formula  space group  functional  result  expt.
Cd5HgTe6  P31m  r2SCAN  hole effective mass mh* harmonically averaged over directions 0.200 m_e; formation energy referenced to the P63mc phases of HgTe and CdTe 2.236 meV/atom  -
Ge4SSe3  P21/m  sX-LDA  calculated band gap 1.27 eV  GeS0.25Se0.75 (alloy, Pnma): band gap = 1.27 eV (nanostructure, diffuse reflectance)